Calculated properties

- rock-salt TiN: r²SCAN+D3(BJ)-ATM (remark: without LO-TO splitting) highest optical phonon frequency at Γ 530 1/cm
- ScCsCl3 (P6_3/mmc): r²SCAN (remark: doubtful: it includes the strain energy of another functional's geometry) formation energy per atom -2.31 eV/atom
- Ti3NbO8 (C2/m), (100) plane strained biaxially by +2.4%: GGA-PBEsol (remark: doubtful: the average over energy may be far from the value at the Fermi level itself, and can even change the other way) density of electronic states g(E) within roughly 0.4 eV on either side of the Fermi level 0.371 states/eV per atom
- PbSiN2 (P3m1): PBE+D3(BJ) lattice parameter along the a axis 3.123 Å, lattice constant c 7.130 Å, crystal density 7.258 g cm⁻³, ⟨dNN⟩ 1.889 Å
- C, two-dimensional crystal, +1.5% in-plane biaxial strain: GFN1-xTB (tight binding) calculated electronic band gap 0.00 eV
- L11 NiCu (R-3m): LAK atomic volume 11.6 Å3/atom
- δ′-NbN (P63/mmc): PET-OMat-S (machine-learned potential) Hill shear modulus 176.4 GPa, VRH Young's modulus 447.9 GPa, C11 546.7 GPa, C12 226.8 GPa, C13 188.0 GPa, C33 620.5 GPa; vs expt.: NbN (hexagonal epsilon-NbN, P63/mmc): shear modulus 200.5 GPa (ceramic, 300 K, ultrasonic interferometry); NbN (hexagonal): Young's modulus 480 GPa
- InAgKCsCl6 (P4_2/mmc): GGA-PBEsol lattice parameter along the a axis 7.341 Å, lattice constant c 10.29 Å, crystal density 3.636 g cm⁻³, ⟨dNN⟩ 2.745 Å
- B3P2Sb (Imm2): GGA-PBEsol calculated electronic band gap 0.49 eV
- SnSe, two-dimensional crystal: revPBE E_vac − E_CBM 3.28 eV
- In2Ga2Se3Te (P3m1): PBE+D3(BJ) lattice parameter along the a axis 3.968 Å, lattice constant c 16.46 Å, crystal density 5.429 g cm⁻³, ⟨dNN⟩ 2.603 Å, minimum distance from Ga to its nearest neighbors 2.540 Å, distance from gallium to the furthest atom in its first coordination sphere 2.620 Å
- Al2NiHf (I4/mmm), at 4.5 gigapascals: MACE-MPA-0 (machine-learned potential) atomic volume 14.8 Å3/atom
- ordered WS1.5Se0.5, two-dimensional crystal: WC calculated Eg (direct) 1.839 eV
- Ba2ScNbO6 (Pmm2), +1.2% biaxial strain in the (010) plane: rev-vdW-DF2 orientationally averaged effective hole mass (harmonic average) 1.754 m_e
- ordered PbZr0.5Ti0.5O3 (P4/mmm), at 7.5 gigapascals: TPSS calculated Eg (direct) 2.274 eV
- δ-YH2: DFT-LDA density of electronic states g(E) within roughly 0.2 eV on either side of the Fermi level 0.236 states/eV per atom, Fermi velocity averaged over the Fermi surface 6.145 10⁵ m/s
- Ni6BiPO12 (F-43m): r²SCAN maximum local spin moment 1.480 μ_B
- 1T-TiSe2 (P-3m1): r²SCAN+D3(BJ) calculated electronic band gap 0.00 eV; vs expt.: band gap 0.07 eV
- Ru3LaSi2 (P6/mmm), (0001) plane strained biaxially by -1.2%: GGA-PBEsol atomic volume 16.1 Å3/atom; vs expt.: unstrained Ru3LaSi2 (P63/m): volume 16.55 Å³/atom (diffraction)
- Sn2SiGe3 (P3m1): GGA-PBE formation energy per atom 0.09 eV/atom
- ordered Mg0.5Zn0.5O (Pm): rigid-ion Morse (force field) atomic volume 11.8 Å3/atom
- Ga3AlN4 (P3m1), -0.75% uniaxial strain along [0001]: HSE06@PBE calculated electronic band gap 3.48 eV; vs expt.: Al0.25Ga0.75N (alloy, amorphous): optical gap 4.1 eV (film, from transmission cutoff near 300 nm, UV-visible transmission)
- PtZrS2Se2 (P2/m): PBE+D3(BJ) lowest ω_opt(Γ) (< 0 if imaginary) -124.2 1/cm
- NiCuSeTe (R3m): AM05 atomic volume 17.1 Å3/atom